{"compound": "Ga2SnI8", "space_group": "C2/m", "system": "treated as non-magnetic", "method": "r2SCAN+rVV10", "atomic volume [A^3/atom]": 42}
{"compound": "rhombohedral holmium oxyfluoride", "method": "vdW-DF3-opt2", "atomic volume [A^3/atom]": 13}
{"compound": "ThOs2SiC", "space_group": "Cmcm", "method": "r2SCAN meta-GGA", "atomic volume [A^3/atom]": 16}
{"compound": "SrCo2As2", "space_group": "I4/mmm", "method": "r2SCAN meta-GGA", "atomic volume [A^3/atom]": 18}
{"compound": "Mg26HgSe27", "space_group": "Fm-3m", "method": "HSE06 hybrid DFT", "atomic volume [A^3/atom]": 21}
{"compound": "Ta2Te", "space_group": "P4/nmm", "method": "r2SCAN+rVV10", "atomic volume [A^3/atom]": 22}
{"compound": "LiSr3TaO6", "space_group": "R-3c", "method": "HSE06 hybrid DFT", "atomic volume [A^3/atom]": 14}
{"compound": "Hf2AlC MAX phase", "space_group": "P63/mmc", "method": "r2SCAN meta-GGA", "atomic volume [A^3/atom]": 17}
{"compound": "TaV2Te6", "space_group": "C2/m", "method": "r2SCAN+rVV10", "atomic volume [A^3/atom]": 26}
{"compound": "pentaniobium trisilicide", "space_group": "P63/mcm", "system": "treated as non-magnetic", "measured": "Nb5Si3 (I4/mcm): volume = 15.91 Å³/atom (diffraction)", "method": "r2SCAN meta-GGA", "atomic volume [A^3/atom]": 16}
{"compound": "ZrFeCo", "space_group": "Imma", "method": "r2SCAN meta-GGA", "atomic volume [A^3/atom]": 14}
{"compound": "SrGa4O7", "space_group": "C2/c", "measured": "volume = 14.11 Å³/atom (diffraction)", "method": "HSE06 hybrid DFT", "atomic volume [A^3/atom]": 14}
{"compound": "LiSc4Pt3", "space_group": "I4/mmm", "method": "r2SCAN meta-GGA", "atomic volume [A^3/atom]": 18}
{"compound": "CrAl6", "space_group": "Cmcm", "method": "r2SCAN meta-GGA", "atomic volume [A^3/atom]": 16}
{"compound": "antifluorite magnesium stannide", "measured": "volume = 25.73 Å³/atom (diffraction)", "method": "r2SCAN meta-GGA", "atomic volume [A^3/atom]": 26}
{"compound": "Y3Sb2Se", "space_group": "Immm", "method": "r2SCAN meta-GGA", "atomic volume [A^3/atom]": 28}
{"compound": "weberite-type Ho3TaO7", "method": "r2SCAN meta-GGA", "atomic volume [A^3/atom]": 13}
{"compound": "V3GaN", "space_group": "Cmcm", "method": "DFT (PBEsol)", "atomic volume [A^3/atom]": 12}
{"compound": "Nb2Mn3Si", "space_group": "P63/mmc", "method": "r2SCAN meta-GGA", "atomic volume [A^3/atom]": 14}
{"compound": "SrYScTe4", "space_group": "P2/m", "method": "HSE06+D3", "atomic volume [A^3/atom]": 32}
{"compound": "InGaSe3", "space_group": "P61", "method": "r2SCAN+rVV10", "atomic volume [A^3/atom]": 27}
{"compound": "Nd5Si3C", "space_group": "P63/mcm", "method": "r2SCAN meta-GGA", "atomic volume [A^3/atom]": 25}
{"compound": "W3P", "space_group": "I-42m", "method": "r2SCAN meta-GGA", "atomic volume [A^3/atom]": 15}
{"compound": "SrFe2AsP", "space_group": "I4mm", "method": "r2SCAN meta-GGA", "atomic volume [A^3/atom]": 19}